Computed values

When Al3GaO6 (aluminum gallium oxide) (Cm) (biaxially strained by +4.5% in the (010) plane) is calculated with PET-OMAD-S (machine-learned potential), the volume is 10 Å³/atom. When Zn3SSe2 (I-4m2) is calculated with SevenNet-0 (machine-learned potential), the volume is 22 Å³/atom. When InSb (indium monoantimonide) (biaxially strained by -1.5% in the (001) plane) is calculated with revTPSS, the volume is 35 Å³/atom. Experimentally, unstrained InSb (F-43m) has a volume of 33.85 Å³/atom (diffraction). We ran DFT-PBE on Cu2O (red copper oxide) (Pn-3m) (biaxially strained by +3% in the (001) plane) and found that its volume is 13 Å³/atom. Experimentally, unstrained Cu2O (Pn-3m) has a volume of 12.97 Å³/atom (diffraction). We ran MACE-MPA-0 (machine-learned potential) on NaCeO2 (sodium cerium oxide) (I4_1/amd) and found that its volume is 16 Å³/atom. When wurtzite cadmium monosulfide (P6_3mc) is calculated with CHGNet 0.3.0 (machine-learned potential), the volume is 26 Å³/atom. When it is measured, the volume is 25.12 Å³/atom (diffraction). When InGa2AlSb4 (Pmm2) (at 2 GPa) is calculated with DFT-r2SCAN, the volume is 29 Å³/atom. When SnCdO2 (Cm) (Cm order with 100% unlike pairs) is calculated with MACE-MPA-0 (machine-learned potential), the volume is 19 Å³/atom. We ran DFT-PBEsol on Y2ScGaN4 (yttrium scandium gallium nitride) (R-3m) (uniaxial strain ∥ [1-100]: -3%) and found that its volume is 12 Å³/atom. When KNaH2S2 (Pm) (biaxially strained by -1.5% in the (001) plane) is calculated with DFT-r2SCAN, the volume is 20 Å³/atom. We ran PET-OMat-S (machine-learned potential) on Si5C4Ge (Imm2) (-0.75% biaxial strain in the (001) plane) and found that its volume is 12 Å³/atom. We ran DFT-r2SCAN on Nb3MoCN3 (Pmm2) and found that its volume is 11 Å³/atom. We ran DFT-r2SCAN on ZnSc2PbO6 (zinc scandium lead oxide) (P-6m2) and found that its volume is 13 Å³/atom. When ScAu2MnO4 (P-3m1) is calculated with DFT-PBE, the volume is 14 Å³/atom. When Sr2ZrTiO6 (strontium zirconium titanium oxide) (P4/mmm) is calculated with DFT-PBEsol, the volume is 13 Å³/atom. We ran SevenNet-0 (machine-learned potential) on CeOTe (F-43m) and found that its volume is 25 Å³/atom. When MgZn4O5 (I-4m2) (-3% biaxial strain in the (100) plane) is calculated with SevenNet-0 (machine-learned potential), the volume is 12 Å³/atom. We ran rev-vdW-DF2 on Ga2AsBr (R3m) (-1% biaxial strain in the (0001) plane) and found that its volume is 28 Å³/atom. We ran DFT-PBE on MoCrNi2 (P4/mmm) (remark: doubtful) and found that its volume is 12 Å³/atom. When In4GaAs5 (indium gallium arsenide) (R3m) (1 GPa) is calculated with PET-MAD-S 1.6 (machine-learned potential), the volume is 27 Å³/atom. When MgZn2O3 (magnesium zinc oxide) (P6_3mc) (uniaxial strain ∥ [1-100]: +1.6%) is calculated with DFT-PBEsol, the volume is 12 Å³/atom. When Sn3SiC4 (P-43m) is calculated with DFT (LDA), the volume is 14 Å³/atom. When Al3PAsSb (Cm) (biaxially strained by +3% in the (001) plane) is calculated with DFT-PBEsol, the volume is 25 Å³/atom. We ran rigid-ion Morse (force field) on GeSi3O8 (P-4m2) (9 GPa) and found that its volume is 17 Å³/atom.